r²SCAN gives ZnCd2MgTe4 (Pmmm) (under 3 GPa pressure) a N(E) within ~0.2 eV of EF of 0.266 states/eV per atom.

Experimentally, CdS (F-43m) has a volume of 24.81 Å³/atom (diffraction). LDA predicts that hawleyite (CdS) has a volume of 24 A^3/atom.

GGA-PBE gives ordered InP0.2As0.8 (Cm) a lattice parameter a of 14.40 Å, a lattice parameter b of 4.344 Å, a cell parameter along the c axis of 10.64 Å, a mass density of 5.189 g/cm^3, an average nearest-neighbor distance ⟨dNN⟩ of 2.642 Å and an interaxial angle β in the conventional cell of 119.5 deg.

r²SCAN predicts that SnZrPb2O6 (P4mm) (P4mm chemical order, 33% hetero-pairs) has an E − E(I4mm ordering) of 11.40 meV/atom.

GGA-PBE gives Al2InN3 (Cm) (ε_biax = +0.8% in the (100) plane) an electron band mass of 0.21 mₑ.

LAK predicts that InTaScC (P6_3mc) (ε_biax = +1.6% in the (0001) plane) has a computed band-gap energy of 0.0 eV.

GGA-PBE predicts that VNiSi (Pnma) has a maximum local spin moment of 0.000 Bohr magnetons.

GGA-PBE predicts that InSc2Y3N6 (P2/m) (uniaxial [100] strain of -0.75%) has a computed minimum direct band gap of 0.539 eV.

LDA gives Nb3WTe8 (Imm2) a formation enthalpy of -0.3 eV per atom.

GGA-PBEsol gives GaInAl2O6 (P-3m1) (remark: without LO-TO splitting) a highest phonon wavenumber at q = 0 (without LO–TO splitting) of 743 1/cm.

GGA-PBEsol gives Sn2BaPAs (P4mm) a volume of 33 A^3/atom.

GGA-PBEsol gives SnTlF3 (Pm-3m) a formation enthalpy of -1.9 eV per atom.

Experimentally, Ni (Fm-3m) has a bulk modulus of 183 GPa (polycrystal, 293 K). EAM (force field) gives hcp Ni (P6_3/mmc) a bulk elastic modulus of 157 GPa.

Measurements on unstrained RuLa2LiO6 (P21/c) find a volume of 12.20 Å³/atom (diffraction). GGA-PBE predicts that double perovskite RuLa2LiO6 (ε_biax = -1.5% in the (010) plane) has a volume of 13 A^3/atom.

PET-OMat-S (machine-learned potential) predicts that In3P2As (Imm2) has an isotropic shear modulus μ (Hill approximation) of 29.69 GPa and an E_Hill of 75.29 GPa.

AM05 gives NiAu (R-3m) a volume of 14 A^3/atom.

PET-MAD-S 1.6 (machine-learned potential) gives MoW2O9 (Cmmm) (+2% equibiaxial strain in (010), other strain components zero) an E_strained − E_unstrained of 16.24 meV/atom and a mean in-plane normal stress in the tension-positive convention of 8.451 GPa.

When Si3N4 (P63/m) is measured, the volume is 10.39 Å³/atom (200 K, diffraction). GGA-PBEsol gives γ-Si3N4 (Fd-3m) a volume of 8 A^3/atom.

SevenNet-0 (machine-learned potential) gives ordered W0.75Mo0.25O3 (P4/mmm) (ε_biax = +1% in the (001) plane) an E_strained − E_unstrained of 5.183 meV/atom and a mean in-plane normal stress in the tension-positive convention of 5.634 GPa.

GGA-PBE gives AlZr3C2 MAX phase a formation enthalpy of -0.8 eV per atom.

GGA-PBE gives CaB2PtO6 (R-3) a computed minimum direct band gap of 2.379 eV.

GGA-PBE predicts that Cd2Zn3Se4Te (Imm2) (-1.5% biaxial strain in the (001) plane) has a lattice parameter a of 4.165 Å, a lattice parameter b of 4.185 Å, a cell parameter along the c axis of 30.74 Å, a mass density of 5.358 g/cm^3, an average nearest-neighbor distance ⟨dNN⟩ of 2.564 Å and a smallest first-neighbour distance of cadmium of 2.662 Å.

GGA-PBE gives GeMo3C3Sn (P3m1) (under 5 GPa pressure) a relative volume variation of -4.078 %.

PET-OMAD-S (machine-learned potential) predicts that Al5W3 (Pmmm) has a formation enthalpy of 0.0 eV per atom.